First-principles data

| compound | symmetry | method | remark | result | lab value |
|---|---|---|---|---|---|
| Sc₃RhAu₂ | #123 | PET-OMat-S (machine-learned potential) | - | elastic stiffness constant C44 51.34 GPa; isotropic Poisson ratio (VRH) 0.343; polycrystalline P-wave velocity 4.234 km s⁻¹; shear sound speed (polycrystalline) 2.070 km s⁻¹; elastic-constant Debye temperature T_D 260.7 K | - |
| HfZrC | P3m1 | SevenNet-l3i5 (machine-learned potential) | - | elastic stiffness constant C44 32.38 GPa; isotropic Poisson ratio (VRH) 0.306; polycrystalline P-wave velocity 4.572 km s⁻¹; shear sound speed (polycrystalline) 2.415 km s⁻¹; elastic-constant Debye temperature T_D 310.4 K | - |
| Cd6S2Se3Te | P31m | MACE-MPA-0 (machine-learned potential) | - | elastic stiffness constant C44 12.16 GPa; isotropic Poisson ratio (VRH) 0.348; polycrystalline P-wave velocity 3.430 km s⁻¹; shear sound speed (polycrystalline) 1.654 km s⁻¹; elastic-constant Debye temperature T_D 178.6 K | - |
| Fe₁₃Co₂Pt | #123 | EAM (force field) | - | elastic stiffness constant C44 126.0 GPa; isotropic Poisson ratio (VRH) 0.313 | - |
| Ca₂In₂S₅ | #164 | PET-OMAD-S+D3(BJ) (machine-learned potential) | - | elastic stiffness constant C44 7.89 GPa; isotropic Poisson ratio (VRH) 0.376 | - |
| Sc₄RhInGa₂ | #166 | MACE-MPA-0 (machine-learned potential) | - | elastic stiffness constant C44 28.37 GPa; isotropic Poisson ratio (VRH) 0.310; polycrystalline P-wave velocity 4.532 km s⁻¹; shear sound speed (polycrystalline) 2.378 km s⁻¹; elastic-constant Debye temperature T_D 294.4 K | - |
| Cs₂AsF₅ | #107 | SevenNet-0+D3(BJ) (machine-learned potential) | - | elastic stiffness constant C44 5.19 GPa; isotropic Poisson ratio (VRH) 0.326; polycrystalline P-wave velocity 2.411 km s⁻¹; shear sound speed (polycrystalline) 1.224 km s⁻¹; elastic-constant Debye temperature T_D 142.5 K | - |
| HfZr₂Ti₄N₇ | #160 | PET-MAD-S 1.6 (machine-learned potential) | - | elastic stiffness constant C44 180.6 GPa; isotropic Poisson ratio (VRH) 0.240 | - |
| Na₃Ba₃PBi₂ | #189 | MACE-MPA-0 (machine-learned potential) | - | elastic stiffness constant C44 20.20 GPa; isotropic Poisson ratio (VRH) 0.268; polycrystalline P-wave velocity 3.224 km s⁻¹; shear sound speed (polycrystalline) 1.817 km s⁻¹; elastic-constant Debye temperature T_D 184.8 K | - |
| Ni₂AuCuSn₄ | #164 | MACE-MPA-0 (machine-learned potential) | - | elastic stiffness constant C44 42.39 GPa; isotropic Poisson ratio (VRH) 0.321; polycrystalline P-wave velocity 3.798 km s⁻¹; shear sound speed (polycrystalline) 1.949 km s⁻¹; elastic-constant Debye temperature T_D 242.0 K | - |
| Cs₂SnCl₄I₂ | #139 | PET-OMAD-S (machine-learned potential) | - | elastic stiffness constant C44 6.75 GPa; Γ-point frequency of the computational cell's topmost phonon branch 276.6 1/cm; isotropic Poisson ratio (VRH) 0.264; polycrystalline P-wave velocity 2.071 km s⁻¹; shear sound speed (polycrystalline) 1.173 km s⁻¹; elastic-constant Debye temperature T_D 118.8 K | - |
| Ba₄Mg₃Ag | #123 | MACE-MPA-0 (machine-learned potential) | - | elastic stiffness constant C44 14.82 GPa; isotropic Poisson ratio (VRH) 0.224; polycrystalline P-wave velocity 2.950 km s⁻¹; shear sound speed (polycrystalline) 1.759 km s⁻¹; elastic-constant Debye temperature T_D 170.3 K | - |
| InGa₄Bi | #191 | PET-OMat-S (machine-learned potential) | doubtful: it relaxed to a cell whose proportions differ from the given one's by over 8% | elastic stiffness constant C44 7.14 GPa; isotropic Poisson ratio (VRH) 0.399; polycrystalline P-wave velocity 2.936 km s⁻¹; shear sound speed (polycrystalline) 1.204 km s⁻¹; elastic-constant Debye temperature T_D 141.9 K | - |
| YHfSb | #129 | PET-OMat-S (machine-learned potential) | - | elastic stiffness constant C44 40.41 GPa; isotropic Poisson ratio (VRH) 0.303; polycrystalline P-wave velocity 3.874 km s⁻¹; shear sound speed (polycrystalline) 2.061 km s⁻¹; elastic-constant Debye temperature T_D 233.8 K | - |
| Pd₃Cu | #194 | EAM (force field) | - | elastic stiffness constant C44 35.15 GPa; isotropic Poisson ratio (VRH) 0.375; polycrystalline P-wave velocity 4.611 km s⁻¹; shear sound speed (polycrystalline) 2.063 km s⁻¹; elastic-constant Debye temperature T_D 286.2 K | - |
| ordered Mg₀.₂Hg₀.₄Zn₀.₄Te | #119 | PET-OMat-S (machine-learned potential) | - | elastic stiffness constant C44 21.98 GPa; isotropic Poisson ratio (VRH) 0.311; polycrystalline P-wave velocity 3.098 km s⁻¹; shear sound speed (polycrystalline) 1.623 km s⁻¹; elastic-constant Debye temperature T_D 167.8 K | - |
| SrNi₂Si₂ | #139 | MACE-MPA-0 (machine-learned potential) | - | elastic stiffness constant C44 56.64 GPa; isotropic Poisson ratio (VRH) 0.209; polycrystalline P-wave velocity 4.973 km s⁻¹; shear sound speed (polycrystalline) 3.016 km s⁻¹; elastic-constant Debye temperature T_D 386.4 K | - |
| Ga2AlBAs4 | R3m | SevenNet-0 (machine-learned potential) | - | elastic stiffness constant C44 24.94 GPa; isotropic Poisson ratio (VRH) 0.309; Vickers hardness (empirical model) 4.363 GPa; polycrystalline P-wave velocity 4.696 km s⁻¹; shear sound speed (polycrystalline) 2.469 km s⁻¹; elastic-constant Debye temperature T_D 298.5 K | - |
| TiIrGe | #189 | PET-MAD-S 1.6 (machine-learned potential) | - | elastic stiffness constant C44 59.26 GPa; isotropic Poisson ratio (VRH) 0.316; polycrystalline P-wave velocity 4.939 km s⁻¹; shear sound speed (polycrystalline) 2.563 km s⁻¹; elastic-constant Debye temperature T_D 344.7 K | TiIrGe (Pnma): Debye temperature = 399 K (polycrystal, calorimetric, T^3 term of low-temperature specific heat) |
| CaMgAg₅ | #119 | PBEsol | - | elastic stiffness constant C44 19.64 GPa; isotropic Poisson ratio (VRH) 0.349; polycrystalline P-wave velocity 3.865 km s⁻¹; shear sound speed (polycrystalline) 1.862 km s⁻¹; elastic-constant Debye temperature T_D 232.8 K | - |
| Ca₂AuO₂Cl | #166 | HSE06 | - | elastic stiffness constant C44 17.80 GPa; isotropic Poisson ratio (VRH) 0.330; polycrystalline P-wave velocity 4.355 km s⁻¹; shear sound speed (polycrystalline) 2.195 km s⁻¹; elastic-constant Debye temperature T_D 274.3 K | - |
| Al₂B₄N₅P | #146 | PET-MAD-S 1.6+D3(BJ) (machine-learned potential) | - | elastic stiffness constant C44 8.14 GPa; isotropic Poisson ratio (VRH) 0.260 | - |
| Pb₃Sn₃S₂Se₄ | #164 | PBEsol | - | elastic stiffness constant C44 50.10 GPa; isotropic Poisson ratio (VRH) 0.265; polycrystalline P-wave velocity 3.725 km s⁻¹; shear sound speed (polycrystalline) 2.107 km s⁻¹; elastic-constant Debye temperature T_D 234.3 K | - |
| Ni3Cu3Al2 | P3m1 | PET-OMat-S (machine-learned potential) | - | elastic stiffness constant C44 57.45 GPa; isotropic Poisson ratio (VRH) 0.323 | - |
| ordered In₀.₇₅Al₀.₂₅As₀.₅Sb₀.₅ | #156 | PBEsol | - | elastic stiffness constant C44 18.79 GPa; isotropic Poisson ratio (VRH) 0.307; Vickers hardness (empirical model) 3.354 GPa; polycrystalline P-wave velocity 3.876 km s⁻¹; shear sound speed (polycrystalline) 2.045 km s⁻¹; elastic-constant Debye temperature T_D 219.3 K | - |
| Nb₂Mn₃Al | #194 | PET-OMat-S (machine-learned potential) | - | elastic stiffness constant C44 78.15 GPa; isotropic Poisson ratio (VRH) 0.297; polycrystalline P-wave velocity 6.150 km s⁻¹; shear sound speed (polycrystalline) 3.304 km s⁻¹; elastic-constant Debye temperature T_D 458.2 K | - |
| BaPtSn3 | Fmm2 | SevenNet-l3i5 (machine-learned potential) | - | elastic stiffness constant C44 13.04 GPa; isotropic Poisson ratio (VRH) 0.399; polycrystalline P-wave velocity 3.221 km s⁻¹; shear sound speed (polycrystalline) 1.321 km s⁻¹; elastic-constant Debye temperature T_D 146.8 K | - |
| MgRh₄In₃ | #139 | SevenNet-0 (machine-learned potential) | - | elastic stiffness constant C44 61.17 GPa; isotropic Poisson ratio (VRH) 0.377 | - |
| BaMo₃Te₃ | #176 | PET-MAD-S 1.6 (machine-learned potential) | - | elastic stiffness constant C44 30.76 GPa; isotropic Poisson ratio (VRH) 0.263; polycrystalline P-wave velocity 3.259 km s⁻¹; shear sound speed (polycrystalline) 1.849 km s⁻¹; elastic-constant Debye temperature T_D 205.0 K | - |
| Ca₂RhN₂ | #139 | SevenNet-0 (machine-learned potential) | - | elastic stiffness constant C44 23.18 GPa; isotropic Poisson ratio (VRH) 0.287; polycrystalline P-wave velocity 4.774 km s⁻¹; shear sound speed (polycrystalline) 2.608 km s⁻¹; elastic-constant Debye temperature T_D 342.1 K | - |
| CaMgPt₂Al | #119 | PET-OMat-S (machine-learned potential) | - | elastic stiffness constant C44 27.71 GPa; isotropic Poisson ratio (VRH) 0.356; polycrystalline P-wave velocity 3.928 km s⁻¹; shear sound speed (polycrystalline) 1.860 km s⁻¹; elastic-constant Debye temperature T_D 229.9 K | - |
| Ti₆MoCu | #139 | EAM (force field) | doubtful: it relaxed to a cell whose proportions differ from the given one's by over 8% | elastic stiffness constant C44 77.89 GPa; isotropic Poisson ratio (VRH) 0.341; polycrystalline P-wave velocity 5.670 km s⁻¹; shear sound speed (polycrystalline) 2.785 km s⁻¹; elastic-constant Debye temperature T_D 363.6 K | - |